According to HSE06@PBE, calcite-type cadmium carbonate has a calculated band gap E$_{g}$ of 4.7 eV.

At the DFT-PBE level, the (11-20) surface of In4AlP2As3 (R3m) (6.4 Å film) shows a γ$_{surf}$ of 0.5 J m-2.

According to DFT (LDA), TiTaGe2 (Amm2) has a transverse sound velocity v$_{t}$ of the polycrystalline aggregate of 2.208 km s⁻¹ and an elastic Debye temperature θ$_{D}$ of 295.6 K.

At the DFT (LDA) level, the (001) surface of C54 TiGe2 (Fddd) (8.7 Å film) shows an electron work function of 4.4 eV.

According to MACE-MPA-0+D3(BJ) (machine-learned potential), beta-indium monoselenide (No. 194) has a volume of 30 A^3/atom.

According to DFT-PBE, the (0 0 1) face of B20 manganese monosilicide (thickness t = 9.0 Å) has a γ$_{surf}$ of 2.0 J m-2.

According to DFT-PBE, monoclinic Al$_{5}$NbC$_{6}$ (No. 12) has a crystal density of 4.134 g/cc, a mean distance to the closest neighbouring atom of 2.139 angstrom, an a-axis length of 5.281 angstrom, a lattice constant b of 9.164 angstrom, a cell length c of 5.275 angstrom and a β (conventional cell) of 109.3 degrees.

At the DFT (LDA) level, the (11-20) surface of CoPd (R-3m) (5.4 Å film) shows a density of states within about 0.2 eV of the Fermi energy of 1.371 states/eV per atom, a spin polarization around the Fermi energy of -79.52 % and a largest local spin magnetic moment μ$_{spin}$ of 2.033 μB.

At the PBE+D3(BJ) level, a neutral I vacancy defect (site 4 of 6) in trigonal ordered PbCl$_{0.5}$I$_{1.5}$ (No. 156) (36-atom supercell, referenced to the pure elements) shows a formation energy of 2.7 eV.

According to DFT-r2SCAN, the (0 1 0) face of orthorhombic Ga$_{2}$InP$_{2}$As (No. 44) (thickness t = 18.0 Å) has an ionization potential (IP) of 5.2 eV.

At the DFT-r2SCAN level, the (11$\bar{2}$0) face of trigonal MgCdSSe (No. 156) (thickness t = 4.2 Å) shows a calculated minimum direct band gap of 3.256 eV.

At the DFT-PBEsol level, cubic ordered Al$_{0.75}$Ga$_{0.25}$As (No. 215) shows an ω$_{max}$(Γ) of the simulation cell of 371.6 cm-1 and an excess enthalpy over a mechanical mixture of F$\bar{4}$3m GaAs and F$\bar{4}$3m AlAs of 3.185 meV per atom.

Experiment gives BiI3 (R-3) a volume of 42.23 Å³/atom (diffraction). At the PET-OMAD-S+D3(BJ) (machine-learned potential) level, rhombohedral bismuth triiodide (No. 148) shows a volume of 38 A^3/atom.

Measurements on Si (Fd-3m) find a volume of 20.02 Å³/atom (diffraction). At the GFN1-xTB (tight binding) level, R8 silicon shows a volume of 20 A^3/atom.

At the HSE06@PBE level, monoclinic Bi$_{3}$SbTe$_{6}$ (No. 8) shows a calculated max. energy gap near E$_{F}$ of 0.434 eV and a calculated ε(lowest unoccupied) − ε(highest occupied) of 0.434 eV.

At the DFT-HSE06 level, the (11$\bar{2}$0) face of trigonal ordered In$_{0.5}$Ga$_{0.5}$Sb (No. 156) (thickness t = 9.1 Å) shows an ionization potential (IP) of 5.1 eV.

According to SevenNet-l3i5 (machine-learned potential), a neutral H interstitial in monoclinic ordered Ge$_{0.8125}$Si$_{0.1875}$ (No. 8) (32-atom cell, Ge-rich growth conditions) has a formation energy of 0.8 eV.

In experiments on MgGeN2 (Pna21), the band gap is 4.28 eV (film, optical transmittance). According to DFT (LDA), the (1 0 0) face of orthorhombic magnesium germanium nitride (No. 33) (thickness t = 5.6 Å) has a calculated minimum direct band gap of 1.537 eV.

At the HSE06@PBE level, the (1 0 0) face of orthorhombic ordered Mg$_{0.5}$Zn$_{0.5}$O (No. 31) (thickness t = 6.5 Å) shows a conduction band minimum below the vacuum level of 3.3 eV.

At the DFT-PBEsol level, GeSiC2 (P-4m2) shows a calculated max. energy gap near E$_{F}$ of 1.373 eV and a calculated ε(lowest unoccupied) − ε(highest occupied) of 1.373 eV.

According to DFT-r2SCAN, rhombohedral TiCrC$_{2}$ (No. 166) has an a-axis length of 2.949 angstrom and a cell length c of 14.53 angstrom.

As measured, bulk Cd3ZnO4 (alloy, Fm-3m) has an optical gap of 2.8 eV. At the r2SCAN0+D4 level, the (010) surface of Cd3ZnO4 (C2/m) (4.9 Å film) (remark: doubtful: the step to a band edge, which was taken from another method's bands, may not hold here) shows a calculated minimum direct band gap of 1.186 eV.

According to DFT (LDA), monoclinic K$_{8}$Sn$_{3}$SiO$_{12}$ (No. 6) has a formation energy per atom of -2.1 eV/atom.

At the SevenNet-0 (machine-learned potential) level, a neutral N interstitial in titanium nitride (32-atom cell, Ti-rich growth conditions) shows a formation energy of 6.5 eV.

At the DFT-PBE level, Ga substituting for C in NaYC2O6 (C2) (1 in 6) shows a total spin magnetic moment of the cell of 1 μB and a largest local spin magnetic moment μ$_{spin}$ of 0.459 μB.

At the DFT-PBEsol level, substitutional Sn on the Sb site in tetragonal ordered In$_{0.5}$Al$_{0.5}$Sb (No. 115) (1 in every 16 substituted) shows a substitutional energy of 0.8 eV.

According to PBEsol+D3, the (11$\bar{2}$0) face of trigonal CdZn$_{2}$SSe$_{2}$ (No. 156) (thickness t = 4.0 Å) has a conduction band minimum below the vacuum level of 3.2 eV.

In the lab, K2Pb3C3O9F2 (P63/mmc) shows a volume of 14.87 Å³/atom (293 K, diffraction). According to MACE-MPA-0+D3(BJ) (machine-learned potential), hexagonal K$_{2}$Pb$_{3}$C$_{3}$O$_{9}$F$_{2}$ (No. 194) has a volume of 15 A^3/atom.

At the PBE+D3(BJ) level, a sheet of CdI2-type hafnium disulfide (2 layers thick) shows a cleavage energy of 0.4 J m-2.

According to PBE+D3(BJ), a sheet of monoclinic Al$_{2}$InGaTeSe$_{3}$ (No. 8) (4 layers thick) has a cleavage energy of 0.3 J m-2.

At the DFT-PBEsol level, a neutral Li interstitial in monoclinic Sn$_{2}$Ge$_{3}$SiN$_{8}$ (No. 12) (supercell size: 28 atoms) shows a calculated max. energy gap near E$_{F}$ of 0.801 eV and a calculated ε(lowest unoccupied) − ε(highest occupied) of 0.000 eV.

At the PET-MAD-S 1.6 (machine-learned potential) level, tetragonal tantalum tetratelluride (No. 124) shows a formation energy per atom of -0.3 eV/atom.